compound & symmetry & system & expt. & method & remark & result \\
\hline
TaNbP2 & Pmc21 & - & - & PBEsol & - & volume 15.6 Å³/atom \\
ordered CdSe$_{0.5}$Te$_{0.5}$ & P3m1 & ε$_{biax}$ = -1.5% in the (0001) plane & - & PBE & - & lowest optical phonon at the zone centre (negative if imaginary) 24.86 cm⁻¹ \\
TiSiC$_{2}$ & P$\bar{4}$m2 & - & - & PBE & - & lowest optical phonon at the zone centre (negative if imaginary) 260.2 cm⁻¹ \\
NaLaZr$_{2}$O$_{6}$ & Imm2 & - & - & PBEsol & - & calculated band gap 3.61 eV \\
Zr$_{5}$Sn$_{3}$Se & P6$_{3}$/mcm & ε$_{biax}$ = +1.6% in the (0001) plane & - & PBEsol & - & lattice constant a 8.679 Å; lattice constant c 5.929 Å; density 7.653 g/cm³; mean distance to the nearest neighbour 2.854 Å; shortest distance from Zr to its first shell of neighbours 2.713 Å; longest distance from Zr to its first shell of neighbours 3.186 Å \\
ordered Al$_{0.75}$In$_{1.25}$O$_{3}$ & P1 & - & - & mBJ & - & calculated smallest direct gap 3.561 eV \\
Zr3Sn & Fm-3m & +4.5% uniaxial strain along [111], other dimensions held & - & PBE & - & density of states within about 0.2 eV of the Fermi level 1.532 states/eV per atom; mean Fermi velocity 2.067 10⁵ m/s; energy relative to the unstrained cell 20.61 meV/atom; uniaxial stress, positive in tension 6.101 GPa \\
ZrMn$_{9}$O$_{15}$ & Cm & - & - & r2SCAN & - & largest spin moment on one atom 4.560 μB \\
ZrReS2Te2 & P-6m2 & at 2 GPa & - & r²SCAN+D3(BJ) & - & density of states within about 0.2 eV of the Fermi level 0.886 states/eV per atom \\
GeSi$_{2}$O$_{6}$ & C222 & under uniaxial strain of +3% in the [010] direction & - & LAK & doubtful & hole mass (harmonic mean over directions) 3.073 m_e \\
Lu4NiCd & F-43m & - & - & SevenNet-0 (machine-learned potential) & - & formation energy -0.33 eV/atom \\
Rb$_{4}$VS$_{4}$ & P$\bar{4}$3m & - & - & PBE & - & volume 33.5 Å³/atom \\
Y$_{2}$CoC$_{4}$ & Ibam & - & - & PBE & - & volume 13.0 Å³/atom \\
1T-PtSe$_{2}$ & P$\bar{3}$m1 & - & - & PBE & - & density of states within about 0.2 eV of the Fermi level 0.239 states/eV per atom; mean Fermi velocity 4.735 10⁵ m/s \\
ordered Mg$_{2}$Hf$_{0.5}$Ti$_{0.5}$O$_{4}$ & C2/m & - & - & rVV10 & doubtful & mean electron effective mass 1.87 m_e \\
LuInGa2O6 & R3 & on the lattice of ScInGa2O6 & - & LDA (VWN) & - & calculated smallest direct gap 2.741 eV \\
AgLiS & Cmcm & +2% (010) biaxial strain, out-of-plane dimension fixed & - & PBEsol & - & calculated smallest direct gap 2.035 eV \\
IrIn & Pm$\bar{3}$m & ε$_{biax}$ = +2% in the (001) plane & - & AM05 & - & volume 16.6 Å³/atom \\
RbSrI$_{3}$ & Pnma & - & - & PBEsol & - & density 4.258 g/cm³; mean distance to the nearest neighbour 3.318 Å; lattice constant a 9.956 Å; lattice constant b 4.821 Å; lattice constant c 18.00 Å; mean distance from the Sr site to its 6 nearest neighbours 3.262 Å \\
Ga$_{2}$AlSb$_{3}$ & P3m1 & - & - & r2SCAN & - & volume 29.0 Å³/atom \\
ordered In$_{0.375}$Ga$_{0.25}$Al$_{0.375}$N & P3m1 & under uniaxial strain of +1.2% in the [11$\bar{2}$0] direction & - & PBE & - & mean transverse strain -0.306 % \\
BaCa$_{4}$Si$_{3}$ & P4/mmm & - & - & PBE & - & volume 30.2 Å³/atom \\
ordered In$_{0.8}$Al$_{0.2}$N & C2/m & ε$_{biax}$ = +2% in the (001) plane & - & PBEsol & - & calculated band gap 0.30 eV \\
Ga2NP & P-6m2 & - & - & r²SCAN+D3(BJ) & doubtful: the gap is so narrow that the bands may be crossed or inverted & calculated smallest direct gap 0.479 eV \\
Cd$_{2}$AsCl & P3m1 & +2% (0001) biaxial strain, out-of-plane dimension fixed & - & B3LYP & - & calculated band gap 0.00 eV \\
Ga2AsSb & P3m1 & on the lattice of Al2AsSb & - & PBEsol & - & bulk modulus 54 GPa \\
NbCrN$_{2}$ & Pmm2 & - & - & PBE & - & density of states within about 0.2 eV of the Fermi level 0.459 states/eV per atom; mean Fermi velocity 2.686 10⁵ m/s \\
BiSbTe$_{3}$ & R3m & - & - & PBE+D3(BJ) & - & lattice constant a 4.329 Å; lattice constant c 30.10 Å; density 7.278 g/cm³; mean distance to the nearest neighbour 3.062 Å \\
tausonite (SrTiO$_{3}$) & - & ε$_{biax}$ = -2% in the (111) plane & unstrained SrTiO3 (cubic perovskite, Pm-3m): highest zone-centre phonon 546.1 cm⁻¹ (single crystal, 300 K, FTIR reflectivity) & rigid-ion Morse (force field) & without LO-TO splitting & highest zone-center phonon frequency 747 cm-1 \\
ordered In$_{0.75}$Ga$_{0.25}$P$_{0.25}$Sb$_{0.75}$ & Pmm2 & +2.25% (001) biaxial strain, out-of-plane dimension fixed & - & PBEsol+D3 & - & energy relative to the unstrained cell 10.69 meV/atom; mean in-plane stress, positive in tension 2.344 GPa \\
Sc$_{2}$Te$_{3}$ & - & 2D sheet, +2% uniaxial strain along the shortest lattice vector, other dimensions fixed & - & PBE & doubtful & mean electron effective mass 0.53 m_e \\
Co2GeSi & P21 & - & - & SevenNet-l3i5 (machine-learned potential) & - & volume 11.7 Å³/atom \\